{"formula": "Ba₃PdO", "sg": "R3̄", "xc": "r2SCAN+rVV10", "volume [Å³ per atom]": 31.9}
{"formula": "TiO(SeO4)", "sg": "P4/n", "xc": "r2SCAN+rVV10", "volume [Å³ per atom]": 11.7}
{"formula": "LuGa₃", "sg": "Pm3̄m", "xc": "DFT (r2SCAN)", "volume [Å³ per atom]": 18.0, "lab value": "volume 18.11 Å³/atom (diffraction)"}
{"formula": "LiAlSi", "sg": "F4̄3m", "xc": "r2SCAN+rVV10", "volume [Å³ per atom]": 17.2, "lab value": "volume 17.38 Å³/atom (diffraction)"}
{"formula": "magnesite (magnesium carbonate)", "xc": "DFT (r2SCAN)", "volume [Å³ per atom]": 9.3, "lab value": "volume 9.32 Å³/atom (diffraction)"}
{"formula": "La₂ThTe₃", "sg": "I4/mmm", "xc": "r2SCAN+rVV10", "volume [Å³ per atom]": 32.8}
{"formula": "molybdenum dichloride dioxide (MoO₂Cl₂)", "sg": "P2₁", "xc": "r2SCAN+D4", "volume [Å³ per atom]": 22.0}
{"formula": "Ra₂CaF₆", "sg": "P3̄", "xc": "DFT (r2SCAN)", "volume [Å³ per atom]": 17.4}